DFT results

[r2SCAN] Y2Mn2O3Se2 [#139]: largest site-resolved magnetic moment = 3.78 μB, spontaneous magnetization = 0.00 T, energy of the lowest non-ferromagnetic order relative to the ferromagnetic state = -248.8 meV per magnetic atom
[HSE06] ZnTh(BO3)2 [I-42d]: theoretical direct band gap = 5.98 eV
[r2SCAN] half-Heusler MnNiAs: average volume per atom = 15 Å3/atom
[r2SCAN] lithium cobalt iron selenide (Li3Co5Fe2Se10) [#115]: theoretical band gap = 0.0 eV
[HSE06] Sr3MoON3F [R3m]: theoretical band gap = 3.3 eV
[r2SCAN] lithium yttrium manganese silicide (LiYMn2Si2) [#99]: largest site-resolved magnetic moment = 3.55 μB, spontaneous magnetization = 0.00 T, absolute spin polarisation at the Fermi level = 0.0 %, energy of the lowest non-ferromagnetic order relative to the ferromagnetic state = -214 meV per magnetic atom
[PBE] La2Co15Br2 [P-3]: spontaneous magnetization μ_0M_s in GGA-PBE = 0.83 T
[r2SCAN+U] alpha-FeF3: theoretical band gap = 4.2 eV
[r2SCAN] barium iron nitride (BaFeN2) [#122]: largest site-resolved magnetic moment = 2.27 μB, spontaneous magnetization = 0.00 T, absolute spin polarisation at the Fermi level = 0.0 %, energy of the lowest non-ferromagnetic order relative to the ferromagnetic state = -308 meV per magnetic atom
[PBE] KMnSb [P4/nmm]: mass density = 4.08 g/cm^3, decomposition energy ΔE_d (compound minus competing phases) = 58 meV/atom, cohesive energy per atom = 2.73 eV/atom
[r2SCAN] Be5Mn2Cr2S9 [I-4m2]: largest site-resolved magnetic moment = 4.00 μB, spontaneous magnetization = 0.00 T, energy of the lowest non-ferromagnetic order relative to the ferromagnetic state = -174 meV per magnetic atom
[r2SCAN] zinc cobalt selenide (Zn2Co3Se5) [#119]: theoretical direct band gap = 1.12 eV
[r2SCAN] strontium iron arsenide (SrFe2As2) [#139]: largest site-resolved magnetic moment = 2.86 μB, spontaneous magnetization = 0.00 T, absolute spin polarisation at the Fermi level = 0.0 %, energy of the lowest non-ferromagnetic order relative to the ferromagnetic state = -226 meV per magnetic atom; vs experiment: ordered moment = 0.94 μB (for Fe)
[r2SCAN] Heusler Pd2MnAl [#225] (remark: the magnetic order is undecided): total magnetic moment per atom = 1.1 Bohr magnetons per atom
[r2SCAN] intermetallic Mn5Ni8Cu3Ga4 [#107]: average volume per atom = 12 Å3/atom
[r2SCAN] intermetallic MnNiZn [#99]: average volume per atom = 13 Å3/atom
[r2SCAN] Ba3Fe2O5F2 [#139]: average volume per atom = 15 Å3/atom
[r2SCAN] manganese iron platinum nitride (MnFe6PtN2) [#123]: largest site-resolved magnetic moment = 3.14 μB, spontaneous magnetization = 2.10 T, absolute spin polarisation at the Fermi level = 62 %, energy of the lowest non-ferromagnetic order relative to the ferromagnetic state = 14.2 meV per magnetic atom
[PBE linear response, mean field] intermetallic Co3Al [#225], transition: Curie: mean-field Curie temperature from linear-response theory = 1323 K
[r2SCAN] Na2Mn8O9 [I-4m2]: mass density = 4.31 g/cm^3, decomposition energy ΔE_d (compound minus competing phases) = 119 meV/atom, cohesive energy per atom = 4.58 eV/atom
[r2SCAN+U] chromium molybdenum oxide (CrMoO3) [#148]: total magnetic moment per atom = 0.0 Bohr magnetons per atom
[r2SCAN] lanthanum cobalt arsenide (LaCo2As2) [#139]: mass density = 7.82 g/cm^3, decomposition energy ΔE_d (compound minus competing phases) = 59 meV/atom, cohesive energy per atom = 4.58 eV/atom, electronic DOS g(E_F) = 0.52 per eV per atom
[r2SCAN] MnRh [Pm-3m]: average volume per atom = 14 Å3/atom; vs experiment: volume = 14.10 Å³/atom (diffraction)
[r2SCAN] ordered Sr0.5Ca0.5O2H2 [#88]: formation enthalpy = -1.9 eV/atom
[r2SCAN+rVV10] MnBiAsO [#129]: total magnetic moment per atom = 0.0 Bohr magnetons per atom
[r2SCAN] Co2B [I4/mcm]: in-plane strain for the best match to the Si(001) substrate without symmetry breaking = 10.5 %, minimum coincidence cell area A_min on Si(001) (misfit ≤ 2%) = 119 Å², misfit strain for the best simple symmetry-preserving match to Si(001) = 10.5 %, misfit strain for the best simple lattice match to Si(001) = 10.5 %
[r2SCAN] neodymium chromium oxide (Nd2Cr9O10) [#111] (remark: 4f moments left out; the magnetic order is undecided): total magnetic moment per atom = 0.2 Bohr magnetons per atom
[r2SCAN] barium cobalt sulfide (BaCoS2) [#59]: mass density = 4.73 g/cm^3, decomposition energy ΔE_d (compound minus competing phases) = 60 meV/atom, cohesive energy per atom = 4.58 eV/atom
[r2SCAN] YHSe [#129]: total magnetic moment per atom = 0.0 Bohr magnetons per atom
[r2SCAN] manganese oxide (MnO) [#119]: average volume per atom = 13 Å3/atom; vs experiment: MnO (Fm-3m): volume = 10.96 Å³/atom (diffraction)
[r2SCAN] lithium fluoride (LiF) [#194] (remark: the crystal is unstable): V_ox vs. Li = 6.29 V
[r2SCAN+U] manganese titanium chloride (MnTi2Cl6) [#15]: total magnetic moment per atom = 0.0 Bohr magnetons per atom